Calculated properties

1. Sc4N2O3 (space group #12): PET-OMat-S+D3(BJ) (machine-learned potential) volume per atom 12.4 Å3/atom
2. InGa3PSb3 (space group #25): PBEsol volume per atom 27.6 Å3/atom
3. gallium(III) selenide (Ga2Se3) (space group #109): r²SCAN volume per atom 28.2 Å3/atom; vs experiment: Ga2Se3 (Cc): volume 24.56 Å³/atom (diffraction)
4. Si2Ge3 (space group #74): LDA volume per atom 20.8 Å3/atom
5. WMoS3Se (space group P3m1): LDA volume per atom 17.6 Å3/atom
6. In2Ga2AlSb5 (space group I-4m2): r2SCAN+rVV10 volume per atom 31.0 Å3/atom
7. La2ZnAl3 (space group #166): SCAN+rVV10 volume per atom 21.6 Å3/atom
8. InGaN2 (space group I-42d): PBEsol volume per atom 13.3 Å3/atom
9. Zr6GaZn (space group #187): r²SCAN volume per atom 20.6 Å3/atom
10. CuAuZnPbSe4 (space group #82): BEEF-vdW volume per atom 27.0 Å3/atom
11. Pb2SnSe3 (space group #11): LDA volume per atom 27.0 Å3/atom
12. BeCuAgSiS4 (space group #82): BEEF-vdW volume per atom 18.5 Å3/atom
13. Ba2Te2SeS (space group #1), (001) plane strained biaxially by +1.2%: r²SCAN volume per atom 37.2 Å3/atom
14. Ti3Mo2Pt (space group #123), under 4 GPa pressure: TM volume per atom 15.3 Å3/atom
15. Hf2Sn (space group #139): LDA volume per atom 20.5 Å3/atom
16. RbTlPdF3Br (space group #6): r²SCAN volume per atom 22.4 Å3/atom